DFT results

C14 TiCr2 in P63/mmc | r2SCAN+D3 | K_0: 218 GPa; vs measured: bulk modulus 159 GPa (C14)
zinc-blende CdSe | rev-vdW-DF2 | K_0: 48 GPa; vs measured: CdSe (P63mc): bulk modulus 53 GPa
AlB2-type HfB₂ | B3LYP | K_0: 248 GPa; vs measured: bulk modulus 210 GPa (298 K, derived from measured Young's and shear moduli; common value for TiB2, ZrB2 and HfB2)
MnAl2O4 spinel in Fd-3m | r2SCAN | K_0: 200 GPa; vs measured: bulk modulus 200 GPa (single crystal, Brillouin scattering)